| Formula | Symmetry | Case | Functional | Remark | Result | experimental value |
|---|---|---|---|---|---|---|
| cubic Si$_{4}$GeC$_{3}$ | P$\bar{4}$3m, #215 | gallium-for-silicon substitution, 1-in-16 replacement | PET-OMat-S (machine-learned potential) | - | substitution energy 0.78 eV | - |
| Mo3CoB3 | Cmcm | Pd substituting for Co, 1 in 6 | DFT (PBEsol) | - | lattice constant a 3.154 Å; lattice constant b 8.421 Å; lattice constant c 10.74 Å; mean distance from the doped site to its 4 nearest neighbours 2.144 Å; change in volume per atom 1.346 % | - |
| orthorhombic zirconium titanium niobium nitride (ZrTiNbN$_{3}$) | Imm2, #44 | neutral zirconium antisite on the titanium site, 30-site supercell | DFT (PBEsol) | - | density of states within about 0.4 eV of the Fermi level 0.385 states/eV per atom | - |
| orthorhombic ordered InP$_{0.5}$Sb$_{0.5}$ | Pmm2, #25 | - | DFT (PBE) | - | lattice constant a 4.459 Å; lattice constant b 4.460 Å; lattice constant c 25.14 Å | - |
| TiMoSe4 | P-6m2 | - | r²SCAN+rVV10 | - | volume 21.4 Å³ per atom | - |
| orthorhombic Pt-Sn compound PtSn$_{4}$ (001) surface | Ccce, #68 | film 6.4 angstroms in thickness | DFT (PBE) | - | density of states within about 0.2 eV of the Fermi level 0.480 states/eV per atom | - |
| monoclinic NbMo$_{3}$S$_{3}$Se$_{2}$Te$_{3}$ | Pm, #6 | - | PBE+D3(BJ) | - | volume 20.8 Å³ per atom | - |
| Mg4CoO5 | R-3m | - | DFT (LDA) | doubtful: it includes the strain energy of another functional's geometry | energy of formation -2.60 eV per atom | - |
| MoPt | - | (100) film, about 9 Å thick ({0001} on the underlying hexagonal axes) | DFT (PBE) | - | density of states within about 0.2 eV of the Fermi level 0.954 states/eV per atom | - |
| tetragonal strontium zinc nitride (Sr$_{2}$ZnN$_{2}$) | I4/mmm, #139 | - | DFT (r2SCAN) | doubtful | hole mass (harmonic mean over directions) 0.800 m_e | - |
| NaCl-type sodium bromide | - | - | DFT (PBE) | - | volume 27.3 Å³ per atom | volume = 26.64 Å³/atom (diffraction) |
| tetragonal Ga$_{3}$SbS$_{4}$ | I4/mmm, #139 | - | MACE-MPA-0 (machine-learned potential) | - | volume 21.1 Å³ per atom | - |
| hexagonal tungstic oxide | P6/mmm, #191 | - | r²SCAN+rVV10 | - | energy of formation -2.27 eV per atom | WO3 (yellow, P21/c): formation enthalpy = -840 kJ/mol, or -2.18 eV/atom (298 K) |
| rhombohedral K$_{2}$HCl (11$\bar{2}$0) surface | R$\bar{3}$m, #166 | film 6.4 angstroms in thickness | vdW-DF2 | doubtful: it includes the strain energy of another functional's geometry | surface energy 0.38 J/m² | - |
| trigonal WSeTe | P$\bar{3}$m1, #164 | - | r²SCAN+D3(BJ) | doubtful: the gap is so narrow that the bands may be inverted | hole mass (harmonic mean over directions) 1.060 m_e | - |
| monoclinic GeP | C2/m | sheet, 1 layer | PBE0@PBE | - | ionization potential 6.36 eV | - |
| fcc copper (110) surface | - | film 8.9 angstroms in thickness | PBEsol+D3(BJ) | - | density of states within about 0.2 eV of the Fermi level 0.284 states/eV per atom | - |
| tetragonal ordered Cd$_{0.5}$Zn$_{0.5}$Te (110) surface | I$\bar{4}$2d, #122 | film 8.9 angstroms in thickness | PET-OMat-S (machine-learned potential) | - | surface energy 0.21 J/m² | - |
| tetragonal barium manganese molybdenum oxide (Ba$_{2}$MnMoO$_{6}$) | I4/mmm, #139 | neutral interstitial molybdenum, 30-site supercell | DFT (PBE) | doubtful | largest shift of a host atom 2.845 Å | - |
| Al3In2BN6 | P1 | - | DFT (PBEsol) | - | longitudinal speed of sound in a polycrystal 8.142 km/s; transverse speed of sound in a polycrystal 4.588 km/s; elastic Debye temperature 685.7 K | - |
| monoclinic Mg$_{2}$GeSiN$_{4}$ | P2$_{1}$, #4 | - | SevenNet-0 (machine-learned potential) | - | shear modulus (Hill average) 83.17 GPa; Young's modulus (Hill average) 212.3 GPa; Poisson's ratio (Hill average) 0.276; longitudinal speed of sound in a polycrystal 8.494 km/s; transverse speed of sound in a polycrystal 4.724 km/s; elastic Debye temperature 695.2 K | - |
| rhombohedral ordered InP$_{0.5}$As$_{0.5}$ (11$\bar{2}$0) surface | R3m, #160 | film 6.3 angstroms in thickness | DFT (LDA) | doubtful: it includes the strain energy of another functional's geometry | surface energy 0.77 J/m² | - |
| trigonal Cd$_{2}$Zn$_{2}$S$_{3}$Se | P3m1, #156 | neutral vacancy on the cadmium sublattice (site 1 of 2), 32-site supercell | DFT (PBEsol) | doubtful: the moment doesn't fit the electron count, so bands are partly filled on this k-mesh | net spin moment of the cell 0.804 μB; largest spin moment on one atom 0.101 μB | - |
| B2 TaMo | - | hafnium-for-tantalum substitution, 1-in-16 replacement | PET-MAD-S 1.6 (machine-learned potential) | - | substitution energy 0.33 eV | - |